Computed values

[the learned potential PET-OMat, at its own relaxed structure and not DFT's] orthorhombic NdHoSc₂O₆ [Amm2]: MLIP-relaxed volume = 12.51 Å^3/atom, MLIP formation energy (MLIP-relaxed structures) = -3.455 eV/atom, energy relative to competing phases from a machine-learning potential at its own optimized geometries = 77 meV per atom
[the learned potential PET-MAD, at its own relaxed structure and not DFT's] Lu2AuSnSb [Fd-3m]: MLIP-relaxed volume = 27.00 Å^3/atom, MLIP formation energy (MLIP-relaxed structures) = -0.636 eV/atom, energy relative to competing phases from a machine-learning potential at its own optimized geometries = 364 meV per atom
[the learned potential PET-OMATPES, at its own relaxed structure and not DFT's] Be2CrF7 [P-1]: MLIP-relaxed volume = 15.40 Å^3/atom, MLIP formation energy (MLIP-relaxed structures) = -3.326 eV/atom, energy relative to competing phases from a machine-learning potential at its own optimized geometries = 32 meV per atom
[the learned potential PET-OMATPES, at its own relaxed structure and not DFT's] tetragonal Np₂Se₃S₂ [P4₂/mcm]: MLIP-relaxed volume = 22.23 Å^3/atom, MLIP formation energy (MLIP-relaxed structures) = -1.486 eV/atom, energy relative to competing phases from a machine-learning potential at its own optimized geometries = 49 meV per atom
[the learned potential PET-MAD, at its own relaxed structure and not DFT's] trigonal Zr₅HgF₂ [P3m1]: MLIP-relaxed volume = 19.82 Å^3/atom, MLIP formation energy (MLIP-relaxed structures) = -1.225 eV/atom, energy relative to competing phases from a machine-learning potential at its own optimized geometries = 135 meV per atom
[the learned potential PET-OMATPES, at its own relaxed structure and not DFT's] rhombohedral SrCrF₄ [R3̄]: MLIP-relaxed volume = 17.04 Å^3/atom, MLIP formation energy (MLIP-relaxed structures) = -3.422 eV/atom, energy relative to competing phases from a machine-learning potential at its own optimized geometries = 121 meV per atom [lab value: SrCrF4 (I4/mcm): volume = 14.64 Å³/atom (diffraction)]
[the learned potential PET-MAD, at its own relaxed structure and not DFT's] rhombohedral Th₅Sb₂O₈F₄ [R3m]: MLIP-relaxed volume = 18.28 Å^3/atom, MLIP formation energy (MLIP-relaxed structures) = -3.729 eV/atom, energy relative to competing phases from a machine-learning potential at its own optimized geometries = 79 meV per atom
[the learned potential PET-OMATPES, at its own relaxed structure and not DFT's] tetragonal Cr₂Mn₂Ge₂N [I4/mmm]: MLIP-relaxed volume = 13.88 Å^3/atom, MLIP formation energy (MLIP-relaxed structures) = -0.324 eV/atom, energy relative to competing phases from a machine-learning potential at its own optimized geometries = 78 meV per atom
[the learned potential PET-MAD, at its own relaxed structure and not DFT's] trigonal MoTeS [P3m1]: MLIP-relaxed volume = 23.67 Å^3/atom, MLIP formation energy (MLIP-relaxed structures) = -0.534 eV/atom, energy relative to competing phases from a machine-learning potential at its own optimized geometries = 112 meV per atom
[the learned potential PET-OMATPES, at its own relaxed structure and not DFT's] Y6Ni8Zn15 [Fm-3m]: MLIP-relaxed volume = 15.85 Å^3/atom, MLIP formation energy (MLIP-relaxed structures) = -0.386 eV/atom, energy relative to competing phases from a machine-learning potential at its own optimized geometries = 35 meV per atom
[the learned potential PET-MAD, at its own relaxed structure and not DFT's] rhombohedral Ti₂Ta₇C₆ [R3̄]: MLIP-relaxed volume = 12.58 Å^3/atom, MLIP formation energy (MLIP-relaxed structures) = -0.741 eV/atom, energy relative to competing phases from a machine-learning potential at its own optimized geometries = 53 meV per atom
[the learned potential PET-OMATPES, at its own relaxed structure and not DFT's] trigonal Ba₃CrTe₄Cl [P31m]: MLIP-relaxed volume = 33.74 Å^3/atom, MLIP formation energy (MLIP-relaxed structures) = -1.767 eV/atom, energy relative to competing phases from a machine-learning potential at its own optimized geometries = 104 meV per atom